| Compound | Space group | Case | observed | Functional | Remark | Result |
|---|---|---|---|---|---|---|
| In3AsS2 | C2/m | - | - | DFT (LDA) | - | DOS within ~0.4 eV of E_F 0.268 states/eV per atom |
| BaAgSeF | P4/nmm | +3% axial strain in the [100] direction | - | DFT (LDA) | - | calculated bandgap energy 1.21 eV |
| Na3Cu2AuC6 | C2/m | - | - | B3LYP | - | B_0 40 GPa |
| CrB-type manganese monoboride | - | - | - | DFT-r2SCAN | - | DOS within ~0.2 eV of E_F 0.317 states/eV per atom; mean Fermi speed 3.356 10⁵ m/s; spin polarisation of the electronic states near the Fermi level 10.35 %; largest on-site spin moment 2.231 μB |
| Li3VSe2Te2 | Cmm2 | - | - | DFT-r2SCAN | doubtful | harmonic mean of the directional hole effective masses 1.135 m₀ |
| WMo3S4Se2Te2 | P3m1 | - | - | HSE06+D3(BJ) | - | ΔH_f -0.75 eV atom⁻¹ |
| Rh2Ni2AsP | P4mm | - | - | DFT-PBEsol | - | (ρλ)_ab 26.34 10⁻¹⁶ Ω m²; ρλ figure of merit for c-axis transport 38.95 10⁻¹⁶ Ω m²; VRH Poisson's ratio 0.340; polycrystalline longitudinal elastic wave velocity v_l 5.952 km s⁻¹; polycrystalline shear wave velocity 2.931 km s⁻¹; Debye temperature (elastic) 424.7 K |
| Ti3Sn | Pmmn | at the lattice parameters of Ti3Al | - | HISS | - | DOS within ~0.2 eV of E_F 0.680 states/eV per atom |
| TaSi4C5 | P3m1 | - | - | DFT-r2SCAN | - | cell volume per atom 11.1 Å^3/atom |
| ScAl2Si2 | P-3m1 | - | - | DFT-r2SCAN | - | DOS within ~0.2 eV of E_F 0.343 states/eV per atom |
| Sc2S2Te | Immm | +1.5% biaxial strain in the (100) plane | - | evGW0@PBEsol | - | calculated bandgap energy 2.10 eV |
| Li2InGaTe4 | I-4 | at 8 GPa | - | rMGGAC | - | calculated minimum vertical band gap 2.810 eV |
| SnBiF5 | C2/c | - | - | DFT-PBEsol | - | Voigt–Reuss–Hill shear modulus 9.60 GPa; Young's modulus (Voigt–Reuss–Hill average) 25.43 GPa; VRH Poisson's ratio 0.325; polycrystalline longitudinal elastic wave velocity v_l 2.759 km s⁻¹; polycrystalline shear wave velocity 1.407 km s⁻¹ |
| W2MoPt | P4/mmm | - | - | DFT-r2SCAN | - | intrinsic resistivity at 300 K 15.3 μΩ-cm |
| CaRhO6I | P312 | - | - | DFT-r2SCAN | - | conduction-band effective mass 0.94 m₀ |
| Ta2AsP | Pmc21 | - | - | AM05 | - | ΔH_f -0.69 eV atom⁻¹ |
| Y6SnGeC2 | Fm-3m | - | - | DFT-r2SCAN | - | mass density 5.449 g cm⁻³; average nearest-neighbor distance 2.626 Å; lattice parameter a 9.701 Å; mean Sn–neighbor distance (12 nearest neighbors) 3.430 Å; mean Ge–neighbor distance (12 nearest neighbors) 3.430 Å |
| FrBa2F5 | I4/mmm | - | - | DFT-HSE06 | - | min. optical phonon freq. at Γ (imag. as negative) -51.48 cm⁻¹ |
| Pb2SnSe3 | Immm | - | - | r²SCAN+rVV10 | - | cell volume per atom 28.2 Å^3/atom |
| Sr2GeSiN4 | I-4 | - | - | AFQMC | - | cohesion energy 4.949 eV atom⁻¹ |
| PdCu2 | P-3m1 | - | - | DFT-r2SCAN | - | min. optical phonon freq. at Γ (imag. as negative) 90.77 cm⁻¹ |
| MgIn2Se4 (magnesium indium selenide) | P-42m | - | - | PBEsol+D3(BJ) | - | ΔH_f -0.68 eV atom⁻¹ |
| Cd5HgSe3Te3 | P3m1 | - | - | Stillinger-Weber (force field) | - | B_0 47 GPa |
| Al4Te3S | Cm | - | - | rVV10 | - | conduction-band effective mass 0.30 m₀ |
| MgCdGe2As4 | I-4 | - | - | B1WC | - | calculated minimum vertical band gap 1.002 eV |
| Fr2AsOCl3F2 | Cm | - | - | DFT-r2SCAN | - | mean electronic dielectric constant ε_∞ 2.570; directionally averaged long-wavelength refractive index 1.603 |
| MgCd2ZnO4 | Cm | - | - | DFT-r2SCAN | - | conduction-band effective mass 0.18 m₀ |
| Ga2AlN3 | I-4m2 | +0.8% axial strain in the [110] direction | - | DFT-r2SCAN | - | min. optical phonon freq. at Γ (imag. as negative) 175.5 cm⁻¹; average lattice thermal conductivity at room temperature 122.3 W/(m K); in-plane (⊥ c) lattice thermal conductivity at room temperature 141.3 W/(m K); average κ_L at room temperature (isotopically pure) 134.3 W/(m K) |
| ScInS2 | P63/mmc | biaxial ε_∥ = -4.5%, (0001) plane | - | PET-OMAD-S (machine-learned potential) | - | elastic strain energy 29.76 meV/atom; average in-plane stress (tensile positive) -5.329 GPa |
| MgCd3Se4 | P-43m | - | - | DFT-PBEsol | - | mass density 5.093 g cm⁻³; average nearest-neighbor distance 2.596 Å; lattice parameter a 6.045 Å; average distance from the Mg site to its 4 nearest neighbors 2.575 Å |
| LiAlO2 (lithium aluminate) | Pna21 | - | LiAlO2 (P41212): volume = 10.52 Å³/atom (diffraction) | MACE-MPA-0 (machine-learned potential) | - | cell volume per atom 10.5 Å^3/atom |
| LiInSi2O6 | C222 | - | - | MACE-MPA-0+D3(BJ) (machine-learned potential) | - | min. optical phonon freq. at Γ (imag. as negative) 18.76 cm⁻¹ |